Computed values

Formula, Symmetry, System, Theory, Result, measured
Ba2HfO4, I4/mmm, -, PBEsol, "elastic constant C33 207.5 GPa; elastic constant C44 44.94 GPa; ν_VRH 0.283; speed of sound (longitudinal, polycrystalline) 5.234 km s⁻¹; polycrystalline transverse sound velocity 2.877 km s⁻¹; ΘD (elastic) 376.7 K", -
MgGeN2, P3m1, -, r2SCAN, "elastic constant C33 293.2 GPa; elastic constant C44 60.76 GPa; ν_VRH 0.274; speed of sound (longitudinal, polycrystalline) 7.676 km s⁻¹; polycrystalline transverse sound velocity 4.285 km s⁻¹; ΘD (elastic) 620.5 K", -
HfZr2NbN4, "P-6m2, hexagonal", -, PBEsol, "elastic constant C33 552.4 GPa; elastic constant C44 132.6 GPa; ν_VRH 0.261; speed of sound (longitudinal, polycrystalline) 7.316 km s⁻¹; polycrystalline transverse sound velocity 4.162 km s⁻¹; ΘD (elastic) 613.4 K", -
ZrHfN2, "P-6m2, hexagonal", -, PBE, "elastic constant C33 529.1 GPa; elastic constant C44 111.4 GPa; ν_VRH 0.252; speed of sound (longitudinal, polycrystalline) 6.626 km s⁻¹; polycrystalline transverse sound velocity 3.817 km s⁻¹; ΘD (elastic) 552.0 K", -
W2PtAl5, P4/mmm, -, PBEsol, "elastic constant C33 266.3 GPa; elastic constant C44 82.49 GPa; ν_VRH 0.317; speed of sound (longitudinal, polycrystalline) 5.280 km s⁻¹; polycrystalline transverse sound velocity 2.733 km s⁻¹; ΘD (elastic) 369.5 K", -
geikielite (MgTiO3), "R-3, rhombohedral", -, PBEsol, "elastic constant C33 270.6 GPa; elastic constant C44 82.36 GPa; ν_VRH 0.281; speed of sound (longitudinal, polycrystalline) 8.686 km s⁻¹; polycrystalline transverse sound velocity 4.795 km s⁻¹; ΘD (elastic) 733.5 K", "longitudinal speed of sound = 8.38 km/s (ilmenite structure, polycrystal), transverse speed of sound = 4.49 km/s (ilmenite structure, polycrystal), Debye temperature = 687 K (from elastic constants, from the density and sound velocities measured by Liebermann)"
AlH3, "R-3c, rhombohedral", pressurized to 4.5 GPa, LDA, "elastic constant C33 156.6 GPa; elastic constant C44 71.02 GPa; ν_VRH 0.141; speed of sound (longitudinal, polycrystalline) 9.010 km s⁻¹; polycrystalline transverse sound velocity 5.822 km s⁻¹; ΘD (elastic) 989.0 K", -
C40 TaSi2, P6222, -, PBEsol, "elastic constant C33 488.3 GPa; elastic constant C44 141.3 GPa; ν_VRH 0.195; speed of sound (longitudinal, polycrystalline) 6.607 km s⁻¹; polycrystalline transverse sound velocity 4.069 km s⁻¹; ΘD (elastic) 550.4 K", "C33 = 467.7 GPa (resonant ultrasound spectroscopy), C44 = 143.7 GPa (resonant ultrasound spectroscopy), Poisson's ratio = 0.19 (295 K, resonant ultrasound), Debye temperature = 465 K (calorimetric, low-temperature specific heat)"
MgZnO2, "R-3m, rhombohedral", -, PBEsol, "elastic constant C33 318.5 GPa; elastic constant C44 69.12 GPa; ν_VRH 0.289; speed of sound (longitudinal, polycrystalline) 7.339 km s⁻¹; polycrystalline transverse sound velocity 3.995 km s⁻¹; ΘD (elastic) 625.8 K", -
Ga2S3, "R-3c, rhombohedral", -, PBEsol, "elastic constant C33 157.9 GPa; elastic constant C44 21.69 GPa; ν_VRH 0.348; speed of sound (longitudinal, polycrystalline) 5.615 km s⁻¹; polycrystalline transverse sound velocity 2.709 km s⁻¹; ΘD (elastic) 346.4 K", -
Nb4Si2CN, "P-3m1, trigonal", -, r2SCAN, "elastic constant C33 339.3 GPa; elastic constant C44 187.7 GPa; ν_VRH 0.299; speed of sound (longitudinal, polycrystalline) 7.195 km s⁻¹; polycrystalline transverse sound velocity 3.855 km s⁻¹; ΘD (elastic) 534.1 K", -
GaN, -, -, PBEsol, "elastic constant C33 383.1 GPa; elastic constant C44 92.19 GPa; ν_VRH 0.259; empirically estimated Vickers hardness 16.34 GPa; speed of sound (longitudinal, polycrystalline) 7.375 km s⁻¹; polycrystalline transverse sound velocity 4.205 km s⁻¹", "C33 = 379 GPa (wurtzite), C44 = 105 GPa (wurtzite), Poisson's ratio = 0.255 (isotropic average of measured elastic constants), Vickers hardness = 15.1 GPa, longitudinal speed of sound = 7.8 km/s (from the single-crystal elastic constants), transverse speed of sound = 4.44 km/s (from the single-crystal elastic constants)"
GaAlSb2, R3m, -, PBEsol, "elastic constant C33 103.7 GPa; elastic constant C44 26.38 GPa; ν_VRH 0.262; empirically estimated Vickers hardness 4.513 GPa; speed of sound (longitudinal, polycrystalline) 4.358 km s⁻¹; polycrystalline transverse sound velocity 2.477 km s⁻¹", "Al0.5Ga0.5Sb (alloy, F-43m): Knoop hardness = 335 kgf/mm², or 3.29 GPa (polycrystal)"
W2Al3, "I4/mmm, tetragonal", -, PBEsol, elastic constant C33 292.9 GPa; elastic constant C44 109.9 GPa; ν_VRH 0.324, -
ZnO, -, (0001) in-plane biaxial strain of +2.4%, PBEsol, "elastic constant C33 170.2 GPa; elastic constant C44 39.81 GPa; energy difference ΔE with respect to the unstrained lattice 7.772 meV/atom; half-trace of the in-plane stress tensor (compression negative) 4.891 GPa; ν_VRH 0.359; speed of sound (longitudinal, polycrystalline) 5.754 km s⁻¹", "unstrained ZnO (P63mc): longitudinal speed of sound = 6.33 km/s; unstrained ZnO (hexagonal, P63mc): C44 = 42.47 GPa (single crystal, 298 K), Poisson's ratio = 0.358 (293 K, polycrystal average from single-crystal data); unstrained ZnO (zincite, P63mc): C33 = 210.9 GPa (single crystal, 298 K)"
Ti2HfC2N, "I4mm, tetragonal", -, PBEsol, elastic constant C33 593.9 GPa; elastic constant C44 188.7 GPa; orientationally averaged unscreened plasma frequency 5.032 eV; intraband plasma energy for polarisation parallel to the basal plane 4.916 eV; free-carrier plasma energy in the c direction 5.258 eV; directionally averaged resistivity–mean free path product 12.41 10⁻¹⁶ Ω m², -
TaZr2NbN4, P-6m2, -, PBEsol, "elastic constant C33 593.5 GPa; elastic constant C44 148.7 GPa; ν_VRH 0.261; speed of sound (longitudinal, polycrystalline) 7.453 km s⁻¹; polycrystalline transverse sound velocity 4.240 km s⁻¹; ΘD (elastic) 630.3 K", -
CoRhAl3, "P3m1, trigonal", -, r2SCAN, elastic constant C33 311.3 GPa; elastic constant C44 71.50 GPa; orientationally averaged unscreened plasma frequency 5.234 eV; intraband plasma energy for polarisation parallel to the basal plane 5.463 eV; free-carrier plasma energy in the c direction 4.742 eV; directionally averaged resistivity–mean free path product 8.955 10⁻¹⁶ Ω m², -
BaPb2As2, "P-3m1, trigonal", -, PBE, elastic constant C33 32.88 GPa; elastic constant C44 17.00 GPa; ν_VRH 0.396, -
α-Ti, "P6_3/mmc, hexagonal", -, PBEsol, "elastic constant C33 196.9 GPa; elastic constant C44 41.44 GPa; ν_VRH 0.332; speed of sound (longitudinal, polycrystalline) 6.123 km s⁻¹; polycrystalline transverse sound velocity 3.068 km s⁻¹; ΘD (elastic) 401.4 K", "C33 = 181 GPa (α (hcp), single crystal, 298 K), C44 = 46.5 GPa (α (hcp), single crystal, 298 K), Poisson's ratio = 0.32 (298 K), longitudinal speed of sound = 6.1 km/s (isotropic), transverse speed of sound = 3125 m/s (298 K), Debye temperature = 420 K (hcp, determined near 4 K)"
Nb2TaC3, "P-3m1, trigonal", -, r2SCAN, elastic constant C33 561.5 GPa; elastic constant C44 248.4 GPa; orientationally averaged unscreened plasma frequency 7.117 eV; intraband plasma energy for polarisation parallel to the basal plane 7.173 eV; free-carrier plasma energy in the c direction 7.005 eV; directionally averaged resistivity–mean free path product 8.174 10⁻¹⁶ Ω m², -
CsO3Cl, "R3m, rhombohedral", -, PBEsol, "elastic constant C33 16.71 GPa; elastic constant C44 8.45 GPa; ν_VRH 0.271; speed of sound (longitudinal, polycrystalline) 2.689 km s⁻¹; polycrystalline transverse sound velocity 1.507 km s⁻¹; ΘD (elastic) 185.9 K", -
GeC, R-3m, +2.4% biaxial strain in the (0001) plane, PBEsol, "elastic constant C33 386.6 GPa; elastic constant C44 96.23 GPa; energy difference ΔE with respect to the unstrained lattice 18.07 meV/atom; half-trace of the in-plane stress tensor (compression negative) 9.488 GPa; ν_VRH 0.144; speed of sound (longitudinal, polycrystalline) 7.389 km s⁻¹", -
TaVMoP3, "P3m1, trigonal", -, r2SCAN, elastic constant C33 429.4 GPa; elastic constant C44 189.2 GPa; orientationally averaged unscreened plasma frequency 3.275 eV; intraband plasma energy for polarisation parallel to the basal plane 3.423 eV; free-carrier plasma energy in the c direction 2.958 eV; directionally averaged resistivity–mean free path product 18.37 10⁻¹⁶ Ω m², -
Pt2Al3, "P-3m1, trigonal", -, PBEsol, "elastic constant C33 312.5 GPa; elastic constant C44 84.83 GPa; ν_VRH 0.288; speed of sound (longitudinal, polycrystalline) 5.293 km s⁻¹; polycrystalline transverse sound velocity 2.886 km s⁻¹; ΘD (elastic) 381.4 K", -
BeZnSe2, R3m, +0.5% biaxial strain in the (0001) plane, PBEsol, "elastic constant C33 142.7 GPa; elastic constant C44 33.68 GPa; energy difference ΔE with respect to the unstrained lattice 0.304 meV/atom; half-trace of the in-plane stress tensor (compression negative) 0.734 GPa; ν_VRH 0.273; speed of sound (longitudinal, polycrystalline) 4.924 km s⁻¹", -
LiTlSe2, "I-42d, tetragonal", -, PBEsol, "elastic constant C33 45.26 GPa; elastic constant C44 17.08 GPa; ν_VRH 0.335; speed of sound (longitudinal, polycrystalline) 2.822 km s⁻¹; polycrystalline transverse sound velocity 1.405 km s⁻¹; ΘD (elastic) 156.8 K", -
O3-NaRhO2, -, -, PBEsol, "elastic constant C33 162.7 GPa; elastic constant C44 56.76 GPa; ν_VRH 0.272; speed of sound (longitudinal, polycrystalline) 6.044 km s⁻¹; polycrystalline transverse sound velocity 3.384 km s⁻¹; ΘD (elastic) 507.7 K", -
tetragonal BaMoO4, -, -, PBEsol, "elastic constant C33 84.03 GPa; elastic constant C44 27.90 GPa; ν_VRH 0.325; speed of sound (longitudinal, polycrystalline) 4.389 km s⁻¹; polycrystalline transverse sound velocity 2.237 km s⁻¹; ΘD (elastic) 294.1 K", "Debye temperature = 295 K (calorimetric, relaxation calorimetry at very low temperatures)"
In2GaP3, "P-3m1, trigonal", -, PBEsol, "elastic constant C33 123.9 GPa; elastic constant C44 55.14 GPa; ν_VRH 0.314; speed of sound (longitudinal, polycrystalline) 4.938 km s⁻¹; polycrystalline transverse sound velocity 2.574 km s⁻¹; ΘD (elastic) 321.2 K", -
Hf2TiC2N, "P-3m1, trigonal", -, PBEsol, "elastic constant C33 517.6 GPa; elastic constant C44 211.7 GPa; ν_VRH 0.195; speed of sound (longitudinal, polycrystalline) 6.989 km s⁻¹; polycrystalline transverse sound velocity 4.303 km s⁻¹; ΘD (elastic) 631.4 K", -
NaHF2, "R-3m, rhombohedral", -, PBE, "elastic constant C33 90.43 GPa; elastic constant C44 6.47 GPa; ν_VRH 0.344; speed of sound (longitudinal, polycrystalline) 4.746 km s⁻¹; polycrystalline transverse sound velocity 2.313 km s⁻¹; ΘD (elastic) 332.5 K", -